Calculated properties

Experiment gives Al (Fm-3m) a plasma energy of 12.5 eV (298 K, intraband Drude strength, optical) and a product of resistivity and mean free path of 7.6 10⁻¹⁶ Ω m² (single crystal, by Fuchs' model, residual resistivity against thickness). DFT (PBE) predicts that Al [Fm3̄m, cubic] has a density of states within about 0.2 eV of the Fermi level of 0.383 states/eV per atom, a mean Fermi velocity of 14.92 10⁵ m/s, a Drude plasma energy (mean over directions) of 12.45 eV and a resistivity times mean free path, ρλ (mean over directions) of 5.009 10⁻¹⁶ Ω m².
DFT (PBEsol) gives Mn₂B [I4/mcm, tetragonal] (on the lattice of Ni2B) a density of states within about 0.2 eV of the Fermi level of 0.942 states/eV per atom.
DFT-LDA predicts that 1T-LiTiS₂ [P3̄m1, trigonal] (-0.8% biaxial strain in the (11-20) plane) has a density of states within about 0.2 eV of the Fermi level of 0.469 states/eV per atom, a mean Fermi velocity of 4.040 10⁵ m/s, an energy relative to the unstrained cell of 1.091 meV/atom and a mean in-plane stress, positive in tension of -1.382 GPa.
DFT-LDA gives L11 NiCu [R3̄m, rhombohedral] a density of states within about 0.2 eV of the Fermi level of 0.800 states/eV per atom and a mean Fermi velocity of 3.688 10⁵ m/s.
In the lab, MgAg (Pm-3m) shows a C11 of 85.35 GPa (beta', single crystal, 200 K) and a C12 of 56.4 GPa (at 300 K, by ultrasonic pulse-echo, on a single crystal). DFT-LDA predicts that B2 MgAg has a density of states within about 0.2 eV of the Fermi level of 0.274 states/eV per atom, a mean Fermi velocity of 13.17 10⁵ m/s, a shear modulus (Hill average) of 38.92 GPa, a Young's modulus (Hill average) of 101.7 GPa, an elastic constant C11 of 109.1 GPa and an elastic constant C12 of 76.75 GPa.
DFT (PBE) predicts that AgAl₃ [P6₃/mmc, hexagonal] (on the lattice of IrAl3) has a density of states within about 0.2 eV of the Fermi level of 0.406 states/eV per atom.
DFT (PBE) gives Na [Im-3m] (at 8 GPa) a density of states within about 0.2 eV of the Fermi level of 0.358 states/eV per atom and a mean Fermi velocity of 11.76 10⁵ m/s.
DFT (PBEsol) predicts that ScAg₂In [Fm3̄m, cubic] has a density of states within about 0.2 eV of the Fermi level of 0.390 states/eV per atom, a mean Fermi velocity of 6.204 10⁵ m/s, a shear modulus (Hill average) of 30.11 GPa, a Young's modulus (Hill average) of 82.10 GPa, an elastic constant C11 of 110.5 GPa and an elastic constant C12 of 94.66 GPa.
DFT (PBE) gives C15 Pt₂La [Fd3̄m, cubic] a density of states within about 0.2 eV of the Fermi level of 0.375 states/eV per atom.
DFT (PBEsol) gives alpha-Sn (+1.2% biaxial strain in the (111) plane) a density of states within about 0.2 eV of the Fermi level of 0.083 states/eV per atom, an energy relative to the unstrained cell of 2.302 meV/atom and a mean in-plane stress, positive in tension of 0.893 GPa.
DFT (PBE) gives rocksalt ScAs [Fm3̄m, cubic] a density of states within about 0.2 eV of the Fermi level of 0.134 states/eV per atom.
LDA (VWN) gives AlB2-type HfB₂ [P6/mmm, hexagonal] (-2.4% uniaxial strain along [0001], other dimensions held) a density of states within about 0.2 eV of the Fermi level of 0.105 states/eV per atom.